DFT results

At the r2SCAN-L level, TlAgTe2 (No. 119) shows an average volume per atom of 30.8 A^3/atom. In the lab, it shows a volume of 29.23 Å³/atom (diffraction).

According to AM05, half-Heusler HfCoSb (No. 216) has a unit-cell edge length a of 5.984 Å. Measurements on it find a = 6.038 Å.